Simulation summary

With GGA-PBEsol, we obtain for orthorhombic barium monosilicide (No. 63) (remark: doubtful) a Fermi velocity averaged over the Fermi surface of 3.285 10⁵ m/s.
With GGA-PBEsol, we obtain for Mn2SSe (P3m1) (remark: not the ground state) a Fermi velocity averaged over the Fermi surface of 1.762 10⁵ m/s and a largest local magnetic moment (spin contribution) of 4.216 μ_B.
Calculations on tetragonal N2NbTi (No. 123) with WC (remark: doubtful) yield a Fermi velocity averaged over the Fermi surface of 7.459 10⁵ m/s.
With r2SCAN meta-GGA, we obtain for Heusler AlFe2Mn (on the lattice of MnFe2Si) a Fermi velocity averaged over the Fermi surface of 1.954 10⁵ m/s and a largest local magnetic moment (spin contribution) of 2.023 μ_B.
Calculations on orthorhombic SiYb (No. 63) (+3% biaxial strain in the (100) plane) with r2SCAN meta-GGA (remark: doubtful) yield a Fermi velocity averaged over the Fermi surface of 4.506 10⁵ m/s.
Calculations on cubic gold (No. 229) with WC+SOC yield a Fermi velocity averaged over the Fermi surface of 13.53 10⁵ m/s.
Calculations on TiCo (Pm-3m) (-1.5% biaxial strain in the (001) plane) with GGA-PBEsol (remark: not the ground state) yield a Fermi velocity averaged over the Fermi surface of 3.219 10⁵ m/s, an electron spin polarization in an energy window around E_F of 8.14 %, a largest local magnetic moment (spin contribution) of 0.536 μ_B, a ΔE vs. the undeformed cell of 2.367 meV/atom and a half-trace of the in-plane stress tensor (compression negative) of -1.109 GPa.
With DFT-LDA, we obtain for ε-titanium hydride (remark: doubtful) a Fermi velocity averaged over the Fermi surface of 2.180 10⁵ m/s.
Calculations on WC-type VN (P-6m2) with BLYP yield a Fermi velocity averaged over the Fermi surface of 2.482 10⁵ m/s.
With r2SCAN+rVV10, we obtain for rhombohedral BiPbSbSn (No. 160) (at 1.5 GPa) (remark: doubtful) a Fermi velocity averaged over the Fermi surface of 9.049 10⁵ m/s.
Calculations on CdI2-type palladium ditelluride (at 1 GPa) with DFT-LDA (remark: doubtful) yield a Fermi velocity averaged over the Fermi surface of 6.334 10⁵ m/s.
With r2SCAN meta-GGA, we obtain for hexagonal holmium diboride (No. 191) (-1% biaxial strain in the (0001) plane) a Fermi velocity averaged over the Fermi surface of 5.776 10⁵ m/s, a largest local magnetic moment (spin contribution) of 3.963 μ_B, a ΔE vs. the undeformed cell of 3.115 meV/atom and a half-trace of the in-plane stress tensor (compression negative) of -4.138 GPa.
With GGA-PBE, we obtain for hexagonal BaBi2 (No. 191) (on the lattice of BaSb2) (remark: doubtful) a Fermi velocity averaged over the Fermi surface of 5.379 10⁵ m/s.
With r2SCAN meta-GGA, we obtain for Co2FeSi (Fm-3m) a Fermi velocity averaged over the Fermi surface of 9.250 10⁵ m/s and a largest local magnetic moment (spin contribution) of 3.089 μ_B. In experiments on Co2FeSi (Fm-3m), the ordered moment is 2.6 μB (L2_1 full Heusler, for Fe, 300 K, XMCD at L2).
Calculations on MnFeNi (Imm2) with GGA-PBEsol (remark: doubtful) yield a Fermi velocity averaged over the Fermi surface of 2.168 10⁵ m/s.
With GGA-PBEsol, we obtain for tetragonal CGePb2 (No. 115) (remark: doubtful) a Fermi velocity averaged over the Fermi surface of 4.128 10⁵ m/s.